DFT results

L21 Pd2ZrIn by PET-OMATPES (a learned potential that was trained on r²SCAN), at its own relaxed structure and not DFT's → ΔHf -0.76 eV atom⁻¹
zirconium silicide ZrSi2 in Cmcm, #63 by BEEF-vdW → ΔHf -0.63 eV atom⁻¹ [expt.: formation enthalpy = -162 kJ/mol]
barium lanthanum indium selenide BaLa2In2Se7 in Pbam, #55 by B3LYP → ΔHf -1.66 eV atom⁻¹
Zr2Ga intermetallic in I4/mcm, #140 by BEEF-vdW, with its ensemble's spread → ΔHf -0.45 eV atom⁻¹ [expt.: formation enthalpy = -160.2 kJ/mol (powder, high-temperature direct synthesis calorimetry)]
orthorhombic Co2Si by PBE0 → ΔHf -0.22 eV atom⁻¹ [expt.: formation enthalpy = -123 kJ/mol (give or take 0.021, at 298 K, by Knudsen effusion mass spectrometry)]
PbB4O7 in Pmn21, #31 by BEEF-vdW → ΔHf -2.21 eV atom⁻¹ [expt.: formation enthalpy = -2858 kJ/mol (298 K)]
RuIn3 in P42/mnm by vdW-DF-cx → ΔHf -0.12 eV atom⁻¹
B11 TiAu in P4/nmm, #129 by LAK → ΔHf -0.39 eV atom⁻¹
orthorhombic LaScO3 in Pnma, #62 by DFT (r2SCAN) → ΔHf -3.81 eV atom⁻¹
HfAg intermetallic in P4/nmm, #129 by DFT (r2SCAN) → ΔHf -0.11 eV atom⁻¹
NaCeP2Se6 in P21/c, #14 by DFT (r2SCAN) → ΔHf -0.93 eV atom⁻¹
yttrium gallium oxide Y3Ga5O12 in Ia-3d, #230 by DFT (r2SCAN) → ΔHf -2.81 eV atom⁻¹
B4C in Cm, #8 by optB88-vdW → ΔHf -0.13 eV atom⁻¹ [expt.: B4C (R-3m): formation enthalpy = -71 kJ/mol (298 K)]
rhombohedral LaAlO3 in R-3c, #167 by revPBE+D3 → ΔHf -3.32 eV atom⁻¹ [expt.: formation enthalpy = -1801.6 kJ/mol (perovskite, 298 K)]
rubidium lead chloride RbPb2Cl5 in P21/c, #14 by r²SCANh → ΔHf -1.64 eV atom⁻¹
high-temperature Ru2Ge3 by DFT (r2SCAN) → ΔHf -0.31 eV atom⁻¹
Cs2TlAgBr6 in Fm-3m by r²SCAN+rVV10, corrected for spin-orbit coupling → ΔHf -1.21 eV atom⁻¹
Sr3Cu2Sc2O5S2 in I4/mmm, #139 by DFT (r2SCAN) → ΔHf -2.65 eV atom⁻¹
Th3Si2 in P4/mbm by r²SCAN, corrected for spin-orbit coupling → ΔHf -0.69 eV atom⁻¹ [expt.: formation enthalpy = -279.6 kJ/mol, or -0.5796 eV/atom (298 K)]
C15 HfV2 in Fd-3m by vdW-DF-cx → ΔHf 0.03 eV atom⁻¹
sphalerite-type CdSe by vdW-DF-cx → ΔHf -0.54 eV atom⁻¹ [expt.: CdSe (α, P63mc): formation enthalpy = -141.9 kJ/mol (298.15 K, from vapour pressure at 813-1013 K, Knudsen effusion)]
Cs2AgInCl6 double perovskite in Fm-3m, #225 by LAK → ΔHf -1.83 eV atom⁻¹
RbInS2 in C2/c by DFT (PBE) → ΔHf -0.96 eV atom⁻¹
Nb5Si3 in I4/mcm by revTPSS → ΔHf -0.79 eV atom⁻¹ [expt.: formation enthalpy = -516.8 kJ/mol (powder, 298 K, direct synthesis calorimetry)]
K3NaSn3Se8 in P4/nbm by DFT (PBE) → ΔHf -0.78 eV atom⁻¹
α-MnAs in P63/mmc by HSEsol → ΔHf -0.44 eV atom⁻¹ [expt.: formation enthalpy = -56.9 kJ/mol (298.15 K)]
A15 Ti3Ir by DFT (r2SCAN) → ΔHf -0.61 eV atom⁻¹
α-ZrSi in Pnma by vdW-DF3-opt2 → ΔHf -0.95 eV atom⁻¹ [expt.: formation enthalpy = -37 kcal/mol (FeB type, 298 K)]
KV2O4(IO3)3 in Ima2, #46 by DFT-LDA → ΔHf -1.49 eV atom⁻¹
BaMn2P2 in I4/mmm by vdW-DF-cx → ΔHf -0.84 eV atom⁻¹
pyrite-type MnSe2 by DFT (r2SCAN) → ΔHf -0.63 eV atom⁻¹ [expt.: formation enthalpy = -40 kcal/mol]
rutile PbO2 by r²SCAN+rVV10 → ΔHf -1.03 eV atom⁻¹ [expt.: formation enthalpy = -277.4 kJ/mol (plattnerite, 298.15 K)]